{"formula": "tetragonal intermetallic Nb2Pt", "sg": "#136", "xc": "r2SCAN, Reuss's bound at 300 K", "BR (300 K, r2SCAN) [GPa]": 220.5}
{"formula": "rhombohedral Ga2S3 (gallium(III) sulfide)", "sg": "#167", "xc": "r2SCAN, Reuss's bound at 300 K", "BR (300 K, r2SCAN) [GPa]": 92.3, "measured": "Ga2S3 (Cc): bulk modulus 47 GPa (powder, high-pressure X-ray diffraction)"}
{"formula": "orthorhombic intermetallic Y11Mg9Ni4", "sg": "#65", "xc": "r2SCAN, Reuss's bound at 300 K", "BR (300 K, r2SCAN) [GPa]": 48.7}
{"formula": "cubic intermetallic LaYAl4", "sg": "#216", "xc": "r2SCAN, Reuss's bound at 300 K", "BR (300 K, r2SCAN) [GPa]": 73.1}